compound & space group & case & functional & remark & result & measured \\
\hline
ScInN2 & R-3m & at 6 GPa & r²SCAN & - & lattice constant a 3.236 Å; lattice constant c 15.53 Å; density 6.643 g/cm³; mean distance to the nearest neighbour 2.257 Å; shortest distance from N to its first shell of neighbours 2.240 Å; longest distance from N to its first shell of neighbours 2.306 Å & - \\
Rb6Au2IBr3 & C2 & on the lattice of Cs6Au2IBr3 & LDA & - & calculated smallest direct gap 3.027 eV & - \\
Ba2BiTaO6 & R-3 & - & r²SCAN & - & lowest optical phonon at the zone centre (negative if imaginary) 25.07 cm⁻¹ & - \\
BeCd2STe2 & P63mc, no. 186 & - & GGA-PBEsol & without LO-TO splitting & highest zone-center phonon 578 cm⁻¹ & - \\
calcium molybdate & P2/c, no. 13 & - & GW (G0W0@HSE06) & - & calculated smallest direct gap 5.284 eV & CaMoO4 (tetragonal scheelite, I41/a): band gap = 4.5 eV (single crystal, optical absorption) \\
Au4O3 & I41/amd & - & MACE-MPA-0 (machine-learned potential) & - & elastic constant C11 110.1 GPa; elastic constant C12 72.64 GPa; elastic constant C13 90.71 GPa; elastic constant C33 135.4 GPa; elastic constant C44 -6.49 GPa & - \\
PdNi2Al & P4/mmm, no. 123 & -1.5% strain applied along the [001] axis & r²SCAN+SOC & - & magnetic moment 0.2 μB per atom & - \\
Li2Ga2S3Se & C2, no. 5 & sheared by +4.5% between the [001] and [010] axes & HSE & - & calculated smallest direct gap 3.903 eV & - \\
Ni2In3 & P-3m1 & +2% biaxial strain in the (11-20) plane, other dimensions held & BLYP & - & density of states within about 0.2 eV of the Fermi level 0.344 states/eV per atom & - \\
Zr3TiV2C6 & P3m1, no. 156 & - & r²SCAN & - & formation energy -0.8 eV per atom & - \\
SrMgAg5 & I-4m2, no. 119 & -0.75% strain applied along the [001] axis & GGA-PBEsol & - & lowest optical phonon at the zone centre (negative if imaginary) 67.48 cm⁻¹ & - \\
potassium hydrosulfide & P21/m, no. 11 & (001)-plane biaxial strain: -1.2% & GGA-PBEsol & - & calculated smallest direct gap 3.265 eV & - \\
SnSi2 & Imma, no. 74 & - & r²SCAN & - & lattice constant a 4.055 Å; lattice constant b 12.34 Å; lattice constant c 5.822 Å; density 3.986 g/cm³; mean distance to the nearest neighbour 2.436 Å; shortest distance from Sn to its first shell of neighbours 2.596 Å & - \\
W2Co3Al & Cmmm & - & r²SCAN & without LO-TO splitting & highest zone-center phonon 441 cm⁻¹ & - \\
In4SiO8 & C2/m & - & GGA-PBEsol & - & electron effective mass 0.23 electron masses & - \\
Ti4PAsBi2 & P2/m, no. 10 & - & r²SCAN+SOC & - & density of states within about 0.2 eV of the Fermi level 0.607 states/eV per atom & - \\
GaAlP2 & P-4m2, no. 115 & - & r²SCAN & - & volume 20 Å³ per atom & - \\
Zn2GeSiSbP3 & P1, no. 1 & - & GGA-PBEsol & - & volume 21 Å³ per atom & - \\
Ge3Si & P-4m2, no. 115 & +1.5% strain applied along the [001] axis & Tersoff (force field) & - & energy relative to the unstrained cell 1.725 meV/atom; uniaxial stress, positive in tension 1.684 GPa & - \\
Li2HgSiS3Se & Cm, no. 8 & - & N12 & doubtful: it includes the strain energy of another functional's geometry & formation energy -0.8 eV per atom & - \\
NaAcPb2Se4 & I4/mmm, no. 139 & - & MACE-MPA-0 (machine-learned potential) & - & volume 30 Å³ per atom & - \\
Ba2LaTaS6 & R-3, no. 148 & - & r²SCAN & - & volume 27 Å³ per atom & - \\
Sn2Ge3S2Te3 & Cm & - & HSE & - & calculated band gap 0.6 eV & - \\
SnAlSe & P4/nmm & - & GGA-PBEsol & - & lowest optical phonon at the zone centre (negative if imaginary) -78.60 cm⁻¹ & - \\
Mg2ZnCdO4 & I-4, no. 82 & - & PBEsol+U & doubtful: it includes the strain energy of another functional's geometry & energy of mixing from MgCdO2 and MgZnO2 in the I-42d structure 9.199 meV/atom & - \\
ZrW2S6 & C2/m, no. 12 & - & r²SCAN+D3(BJ) & - & mean distance from the W site to its 6 nearest neighbours 2.453 Å & - \\
Ga4As3Bi & P-43m, no. 215 & - & r²SCAN & - & volume 25 Å³ per atom & - \\
BaCuSn3 & I4mm & - & HISS & - & density of states within about 0.4 eV of the Fermi level 0.224 states/eV per atom & - \\
AlB2-type tantalum diboride & - & -3% strain applied along the [11-20] axis & rMS-RPBEl & - & volume 9 Å³ per atom & unstrained TaB2 (P6/mmm): volume = 8.81 Å³/atom (diffraction) \\
InGaAsSb & R3m & - & r²SCAN & - & density of states within about 0.2 eV of the Fermi level 0.040 states/eV per atom & - \\
In2Ga3P4Sb & R3m & -1.6% biaxial strain in the (0001) plane & GGA-PBEsol & - & energy relative to the unstrained cell 5.712 meV/atom; mean in-plane stress, positive in tension -2.451 GPa & - \\
Cd5ZnS4Se2 & Pmm2, no. 25 & - & GGA-PBEsol & without LO-TO splitting & highest zone-center phonon 294 cm⁻¹ & - \\